Computed values

NaBaPdH3 [P63/mmc] | r2SCAN | volume 16.1 Å³ per atom
Sc$_5$MgCu$_4$ [P4/mmm, no. 123] | r2SCAN | volume 18.3 Å³ per atom
Sn$_4$Se$_5$S [C2/m, no. 12] | r2SCAN+rVV10 | volume 26.7 Å³ per atom
CaMnO$_2$Cl [C2/m, no. 12] | r2SCAN+U | volume 16.2 Å³ per atom
La$_2$CoAu [R$\bar{3}$m, no. 166] | r2SCAN | volume 26.3 Å³ per atom
Zr$_3$GaN [Cmcm, no. 63] | r2SCAN | volume 17.2 Å³ per atom
SrRuPdSn$_2$ [P4/nmm, no. 129] | r2SCAN | volume 22.9 Å³ per atom
NaTcF6 [R-3] | r2SCAN | volume 14.8 Å³ per atom
NbNi2B2 [Cmc21] | r2SCAN | volume 9.7 Å³ per atom
C$_4$O$_2$SCl$_4$ [C2/c, no. 15] | r2SCAN+rVV10 | volume 18.6 Å³ per atom [experiment: volume 19.09 Å³/atom (150 K, diffraction)]
RbTlAl2Cl8 [R-3] | r2SCAN+rVV10 | volume 28.9 Å³ per atom
Ti$_4$BCl$_6$ [P$\bar{4}$2$_1$m, no. 113] | r2SCAN+U | volume 21.3 Å³ per atom
BaMg$_9$Ag$_3$ [C2/m, no. 12] | r2SCAN | volume 22.9 Å³ per atom
Sr$_2$CaSnO [P4/mmm, no. 123] | r2SCAN+rVV10 | volume 25.3 Å³ per atom
CsLiPdF$_6$ [P312, no. 149] | r2SCAN | volume 17.4 Å³ per atom
Ni$_5$CuAl$_2$ [I4/mmm, no. 139] | r2SCAN | volume 11.1 Å³ per atom
Pd3Pt4Sn [Pmma] | r2SCAN | volume 15.6 Å³ per atom
Y$_4$As$_3$S [I4/mmm, no. 139] | r2SCAN | volume 23.8 Å³ per atom
Sr2UNpO6 [P21/c] | r2SCAN+U | volume 16.0 Å³ per atom
K$_2$PdC$_2$ [P$\bar{3}$m1, no. 164] | r2SCAN | volume 23.8 Å³ per atom
Mn$_2$Pd$_9$In [P4/mmm, no. 123] | r2SCAN | volume 15.2 Å³ per atom
La$_4$IrTe$_3$ [Cmmm, no. 65] | r2SCAN+rVV10 | volume 32.5 Å³ per atom
Y$_2$Ni$_5$Si$_4$ [Fmmm, no. 69] | r2SCAN | volume 14.6 Å³ per atom
C$_{14}$H$_{10}$ClN$_3$Pd [C2/c, no. 15] | r2SCAN+rVV10 | volume 10.4 Å³ per atom
Ra3Ca2Si2N6 [C2/c] | r2SCAN | volume 18.2 Å³ per atom
Sc$_2$CoAu [P4/mmm, no. 123] | r2SCAN | volume 17.5 Å³ per atom
Ca$_8$Sn$_2$Bi [C2/m, no. 12] | r2SCAN | volume 34.8 Å³ per atom
LaYMn$_2$Si$_2$C [Cm, no. 8] | r2SCAN | volume 17.7 Å³ per atom
Ag2MnHCl6 [Pnnm] | r2SCAN+U | volume 21.8 Å³ per atom
YMg$_2$Zn$_4$ [Immm, no. 71] | r2SCAN | volume 19.0 Å³ per atom
Hf$_6$ZrTi [Amm2, no. 38] | r2SCAN | volume 21.9 Å³ per atom
Pt3Al2 [I4/mmm] | r2SCAN | volume 14.6 Å³ per atom